Co2InSe2 (space group I4/mmm); r²SCAN+rVV10; atomic volume: 19.9 Å3/atom
KTlLa4O4Te3 (space group I4mm); GGA-PBEsol; atomic volume: 24.2 Å3/atom
orthorhombic Ge₃I₄Br₂ (space group Fdd2); r²SCAN+rVV10; atomic volume: 34.7 Å3/atom
Ta3CrC4 (space group Pm-3m); GGA-PBEsol; atomic volume: 10.5 Å3/atom
orthorhombic ScAsO₃ (space group Pnma); r²SCAN; atomic volume: 11.9 Å3/atom
monoclinic Cu₅GaRuV₆O₂₃ (space group P2₁); r²SCAN+U+rVV10; atomic volume: 11.1 Å3/atom
monoclinic Tl₃BiI₆ (space group P2₁/c); r²SCAN+rVV10; atomic volume: 39.7 Å3/atom
tetragonal aluminum thiophosphate (AlPS₄) (space group P4̄2c); r²SCAN+rVV10; atomic volume: 24.0 Å3/atom; vs observed: AlPS4 (P222): volume 23.99 Å³/atom (diffraction)
Mg2HfTiO6 (space group R3); r²SCAN+U; atomic volume: 10.8 Å3/atom
orthorhombic Cd₂Zn₄(NH₂)₃F₉ (space group Cmc2₁); HSE06; atomic volume: 11.9 Å3/atom
tetragonal Li₁₀Mg₃Zn₇N₁₀ (space group P4̄m2); r²SCAN; atomic volume: 9.8 Å3/atom
monoclinic CuNiP₂O₇ (space group C2); r²SCAN+U; atomic volume: 10.6 Å3/atom
B2 MnNi; r²SCAN; atomic volume: 12.5 Å3/atom; vs observed: volume 13.23 Å³/atom (diffraction)
orthorhombic CsNdMgTe₃ (space group Cmcm); vdW-DF-cx; atomic volume: 37.9 Å3/atom
Li3Au (space group Fm-3m); r²SCAN; atomic volume: 15.3 Å3/atom; vs observed: volume 15.64 Å³/atom (diffraction)
La2NpO6 (space group Fddd); r²SCAN; atomic volume: 14.4 Å3/atom
monoclinic Lu₁₇HfZr₇Al₁₅C₃₂ (space group Cm); r²SCAN; atomic volume: 13.2 Å3/atom
hexagonal Ag₃HgAl₂ (space group P6̄m2); r²SCAN; atomic volume: 17.5 Å3/atom
Ca3Y2Ti3O12 (space group Ia-3d); r²SCAN; atomic volume: 13.6 Å3/atom
orthorhombic Pd₃₃Se₄ (space group Cmmm); r²SCAN+rVV10; atomic volume: 16.5 Å3/atom
1T-titanium disulfide; optB86b-vdW; atomic volume: 18.8 Å3/atom; vs observed: volume 19.14 Å³/atom (diffraction)
CaAg16In15Se16S15At (space group P1); HSEsol; atomic volume: 26.0 Å3/atom
monoclinic Rb₃Ca₂TaO₆ (space group C2/m); r²SCAN; atomic volume: 16.0 Å3/atom
SiC (space group P3); r²SCAN; atomic volume: 10.4 Å3/atom; vs observed: SiC (24-layer polytype, R3m): volume 10.37 Å³/atom (diffraction)